DFT results

At the DFT-PBEsol level, the cadmium zinc selenide CdZnSe2 [R3m, #160] ((0001) plane strained biaxially by +3%) shows an atomic volume of 26.2 A^3/atom. According to PET-MAD-S 1.6+D3(BJ) (machine-learned potential), HgZnS2 [R3m] has an atomic volume of 22.3 A^3/atom. According to DFT-PBE, wurtzite SiGe has an atomic volume of 22.1 A^3/atom. According to r2SCAN+rVV10, Ga3B3N4P2 [P3m1] (at 6 GPa) has an atomic volume of 10.8 A^3/atom. According to RPBE, LiSi [Fd-3m] has an atomic volume of 15.7 A^3/atom. As measured, LiSi (I41/a) has a volume of 15.70 Å³/atom (293 K, diffraction). According to PET-OMAD-S (machine-learned potential), the nickel boride Ni4B3 [C2/c, #15] ((100) plane strained biaxially by +1.5%) has an atomic volume of 8.4 A^3/atom. Experiment gives unstrained Ni4B3 (C2/c) a volume of 8.52 Å³/atom (diffraction). At the DFT-PBE level, B1 C1 Cr1 La1 [P41, #76] shows an atomic volume of 15.5 A^3/atom. At the DFT-PBEsol level, Hf6CN5 [P-3m1] shows an atomic volume of 11.5 A^3/atom.